compound	space group	theory	theoretical VBM–CBM gap [eV]	experimental value
AgZn2GaSe4	I-4, #82	hybrid DFT (HSE06)	1.58	-
spinel Y2MgS4	-	hybrid DFT (HSE06)	2.78	Y2MgS4 (monoclinic): band gap 2.38 eV
AcBi3S6	P21/m, #11	HSE06 with spin-orbit coupling	1.36	-
MgMn8Si10O30	P1, #1	hybrid DFT (HSE06)	0.51	-
NaBeAsO4	I-4, #82	hybrid DFT (HSE06)	6.48	-
Rb2PtTe2	Immm, #71	hybrid DFT (HSE06)	1.70	-
YInS3	Pnma, #62	r2SCANh	2.73	-
K2CuAs	Cmcm	hybrid DFT (HSE06)	1.88	-
BaSn2Br6	P-31m, #162	hybrid DFT (HSE06)	3.40	-
MnAlGe	Fdd2, #43	DFT (r2SCAN)	0.00	MnAlGe (P4/nmm): band gap 0 eV (metallic, no gap)
defect chalcopyrite CdGa2Se4	I-4, #82	r2SCAN+rVV10	1.96	band gap 2.47 eV (powder, 295 K, diffuse reflectance)
Cd3SiO5	P-43m, #215	DD-RSH-CAM with spin-orbit coupling	2.65	-